SiGe (P21/m), As substituting for Ge (next to 1 Ge and 3 Si), 6.25% As / HSE / theoretical width of the largest electronic gap close to E_F: 0.923 eV / theoretical energy of the lowest unoccupied state relative to the highest occupied state: 0.000 eV [measured: Si0.5Ge0.5 (alloy, amorphous): optical gap 1.43 eV (film, hydrogenated a-Si,Ge:H, about 50 at.% Ge, magnetron sputtered, Tauc plot)]
Pb₃SnSe₂Te₂ (R3m, no. 160) / MS1 / theoretical width of the largest electronic gap close to E_F: 0.445 eV / theoretical energy of the lowest unoccupied state relative to the highest occupied state: 0.445 eV
Ag₂CuAsS₄ (I4̄, no. 82) / HSE / theoretical width of the largest electronic gap close to E_F: 1.378 eV / theoretical energy of the lowest unoccupied state relative to the highest occupied state: 1.378 eV
Hf2SnS4Se2 (Cm), neutral Hf vacancy (site 2 of 2), 27-atom cell / HSE06+D3(BJ) / theoretical width of the largest electronic gap close to E_F: 1.167 eV / theoretical energy of the lowest unoccupied state relative to the highest occupied state: 1.167 eV
Sc₃In₂AlN₆ (Amm2, no. 38), Pb dopant on an In site (site 2 of 2), 25% Pb / HSE (remark: doubtful: the cell isn't fully relaxed) / theoretical width of the largest electronic gap close to E_F: 1.375 eV / theoretical energy of the lowest unoccupied state relative to the highest occupied state: 0.000 eV / M_tot per cell: 0.500 μB / largest single-site spin moment (m_max): 0.058 μB
MgZn2Te3 (I-4m2) / r²SCAN+D3(BJ)-ATM / theoretical width of the largest electronic gap close to E_F: 2.090 eV / theoretical energy of the lowest unoccupied state relative to the highest occupied state: 2.090 eV
bixbyite In2O3 (Ia-3), As substituting for In (site 1 of 2), 1 in 16 / DSH / theoretical width of the largest electronic gap close to E_F: 2.462 eV / theoretical energy of the lowest unoccupied state relative to the highest occupied state: 2.462 eV [measured: undoped In2O3 (bixbyite, Ia-3): band gap 2.75 eV (indirect)]
Li₂InGaSe₄ (I4̄, no. 82), Si dopant on a Ga site, 1 in 5 / r²SCAN+rVV10 / theoretical width of the largest electronic gap close to E_F: 2.322 eV / theoretical energy of the lowest unoccupied state relative to the highest occupied state: 0.000 eV
SnGe₂Si₅ (P4̄2m, no. 111), neutral Sn interstitial, 32-atom cell / OFR2 / theoretical width of the largest electronic gap close to E_F: 0.226 eV / theoretical energy of the lowest unoccupied state relative to the highest occupied state: 0.000 eV
Ba2ZrTiO6 (P4mm), neutral Zr interstitial, 30-atom cell / DD-PBE0 / theoretical width of the largest electronic gap close to E_F: 2.486 eV / theoretical energy of the lowest unoccupied state relative to the highest occupied state: 1.037 eV / M_tot per cell: 2 μB / largest single-site spin moment (m_max): 0.685 μB [measured: undoped Ba2ZrTiO6 (alloy, Pm-3m): band gap 3.3 eV (diffuse reflectance)]
Mg₃WN₄ (Pmn2₁, no. 31), Ta dopant on a W site, 1 in 4 / DD-r²SCANH (remark: doubtful: the run may have ended in a false, metastable or unconverged electronic or spin state) / theoretical width of the largest electronic gap close to E_F: 4.239 eV / theoretical energy of the lowest unoccupied state relative to the highest occupied state: 0.000 eV / largest single-site spin moment (m_max): 0.207 μB
TlTaF₆ (R3̄m, no. 166), neutral F interstitial, 24-atom cell / r²SCAN / theoretical width of the largest electronic gap close to E_F: 3.609 eV / theoretical energy of the lowest unoccupied state relative to the highest occupied state: 0.680 eV
Cu₂MnSiS₄ (I4̄2m, no. 121) / HSE / theoretical width of the largest electronic gap close to E_F: 2.595 eV / theoretical energy of the lowest unoccupied state relative to the highest occupied state: 2.595 eV / largest single-site spin moment (m_max): 4.484 μB [measured: Cu2MnSiS4 (Pmn21): ordered moment 4.1 μB (for Mn, give or take 0.1, at 2 K, by neutron diffraction, on a powder)]
wurtzite BP (P63mc), Cr substituting for B, 1 in 36 / HLE17 (remark: doubtful) / theoretical width of the largest electronic gap close to E_F: 0.586 eV [measured: undoped BP (sphalerite): band gap 2.1 eV (298 K, approximate)]
Cd6S5Se (Pmmm), neutral Cd vacancy (site 3 of 4), 24-atom cell / HSE / theoretical width of the largest electronic gap close to E_F: 0.926 eV / theoretical energy of the lowest unoccupied state relative to the highest occupied state: 0.000 eV
MgZn₂Se₃ (I4̄m2, no. 119) / vdW-DF-cx / theoretical width of the largest electronic gap close to E_F: 1.820 eV / theoretical energy of the lowest unoccupied state relative to the highest occupied state: 1.820 eV
KMg₄Sb₃ (P4/mmm, no. 123), neutral vacant Sb site (8-fold site), 32-atom cell / r²SCAN0 (remark: doubtful) / theoretical width of the largest electronic gap close to E_F: 0.783 eV / theoretical energy of the lowest unoccupied state relative to the highest occupied state: 0.783 eV / M_tot per cell: 1 μB
Sn2TiO4 (P42/mbc) / vdW-DF3-opt1 / theoretical width of the largest electronic gap close to E_F: 1.187 eV / theoretical energy of the lowest unoccupied state relative to the highest occupied state: 1.187 eV [measured: optical gap 1.5 eV (roughly, the onset of the photovoltage, at an unstated temperature, by surface photovoltage spectroscopy, on a powder)]
La₄Ti₃O₁₂ (R3̄, no. 148) / HISS / theoretical width of the largest electronic gap close to E_F: 5.420 eV / theoretical energy of the lowest unoccupied state relative to the highest occupied state: 5.420 eV [measured: band gap 3.95 eV (powder, diffuse reflectance onset)]
Sb2S2Se (C2/m), P substituting for S (3-fold site), 1 in 12 / HSE06+D3(BJ) / theoretical width of the largest electronic gap close to E_F: 1.226 eV / theoretical energy of the lowest unoccupied state relative to the highest occupied state: 0.000 eV [measured: Sb2S2Se (alloy, Pnma): band gap 1.42 eV (film, optical transmission)]
Mg₂Ga₂S₅ (P3̄m1, no. 164), neutral S-on-Ga antisite defect, 36-atom cell / HSE06+D3(BJ) / theoretical width of the largest electronic gap close to E_F: 1.518 eV / theoretical energy of the lowest unoccupied state relative to the highest occupied state: 0.000 eV
tetragonal copper cadmium germanium selenide, Pb dopant on a Cd site, 1 in 4 / HSE / theoretical width of the largest electronic gap close to E_F: 0.382 eV / theoretical energy of the lowest unoccupied state relative to the highest occupied state: 0.382 eV [measured: undoped Cu2CdGeSe4 (α, stannite type, I-42m): band gap 1.2 eV]
wurtz-stannite copper zinc silicon sulfide / r²SCAN+D4+SOC / theoretical width of the largest electronic gap close to E_F: 1.846 eV / theoretical energy of the lowest unoccupied state relative to the highest occupied state: 1.846 eV [measured: band gap 3.25 eV (orthorhombic, wurtzite-derived)]
Mg₂Hg₂ZnS₅ (Cm, no. 8), neutral vacant S site (next to 1 Hg, 1 Mg and 2 Zn), 30-atom cell / DFT-LDA / theoretical width of the largest electronic gap close to E_F: 1.491 eV / theoretical energy of the lowest unoccupied state relative to the highest occupied state: 1.491 eV